{"formula": "SnBi2AgTlSe2S3", "sg": "R3m, #160", "xc": "r2SCAN+rVV10", "modulus of rigidity [GPa]": 19, "modulus of elasticity [GPa]": 50}
{"formula": "CoCaSrN2", "sg": "C2/m, #12", "xc": "Boltzmann equation in r2SCAN", "remark": "without scattering by spins", "κ_ph anisotropy (most conductive over least conductive direction) at T = 300 K in r2SCAN": 1.9, "lowest directional κ_L at 300 K (r2SCAN) [W/m-K]": 4.44, "mean κ_lat at T = 300 K obtained by solving the phonon Boltzmann equation with r2SCAN force constants [W/m-K]": 6.72}
{"formula": "Bi3YO6", "sg": "Ia-3, #206", "xc": "r²SCAN", "bulk modulus B_0 [GPa]": 129}
{"formula": "Pd4H3(021) surface", "sg": "Cmmm, #65", "xc": "GGA-PBEsol", "γ_surf [J m-2]": 1.01}
{"formula": "WB4", "sg": "P6_3/mmc, #194", "xc": "r2SCAN, from the optical spectrum", "Drude plasma energy ħω_p [eV]": 3.31}
{"formula": "Be31ZnO32(110) surface", "sg": "P-43m, #215", "xc": "r²SCAN", "γ_surf [J m-2]": 1.58}
{"formula": "Ni3CuO4", "sg": "I4/mcm, #140", "xc": "r2SCANh", "maximum local moment m_max [μB]": 1.66, "J_s [T]": 0.00, "energy of the lowest non-ferromagnetic order relative to the ferromagnetic state [meV per magnetic atom]": -91}
{"formula": "Al6RuGe2", "sg": "P-62m, #189", "xc": "r²SCAN", "mean imaginary relative permittivity ε″ due to interband transitions in the 800–2500 nm range": 22.8, "mean absorption cross section per unit volume of a small sphere in water at wavelengths from 700 to 1350 nm [μm² per μm³]": 4.3, "mean absorption cross section per unit volume of a small sphere in water at wavelengths from 400 to 700 nm [μm² per μm³]": 6.9}
{"formula": "La2TlI2", "sg": "P-3m1, #164", "xc": "r2SCAN+rVV10", "ΔE_f [eV/atom]": -1.19}
{"formula": "SrMnO3", "sg": "Pm-3m", "xc": "r2SCAN+U", "lowest optical phonon frequency at Γ [cm⁻¹]": 180}
{"formula": "Mg3GeSb4B4F34", "sg": "P1, #1", "xc": "DD-r2SCANH with spin-orbit coupling", "DD-r²SCANH E_g(min. direct) − E_g(fundamental) [eV]": 0.04}
{"formula": "NdBO3", "sg": "Pnma, #62", "xc": "r²SCAN", "density [g/cm³]": 5.74, "E_hull (compound itself excluded from the hull) [meV atom⁻¹]": -82}
{"formula": "Zn3Li2O4", "sg": "I-43m, #217", "xc": "r²SCAN", "average LO phonon energy [meV]": 63, "high-frequency relative permittivity used in polaron modelling": 3.75, "zero-frequency permittivity ε(0) used in polaron modelling": 9.6}
{"formula": "Nb4MgLi2O8", "sg": "P2/m, #10", "xc": "DD-r2SCANH with spin-orbit coupling", "DD-r²SCANH E_g(min. direct) − E_g(fundamental) [eV]": 0.00}
{"formula": "RhHoGe2(100) surface", "sg": "Immm, #71", "xc": "r²SCAN", "vacuum work function [eV]": 4.32}
{"formula": "BaZn2As2", "sg": "P-3m1", "xc": "r²SCAN", "atomic volume [A^3/atom]": 24.1, "observed": "BaZn2As2 (Pnma): volume = 23.19 Å³/atom (diffraction)"}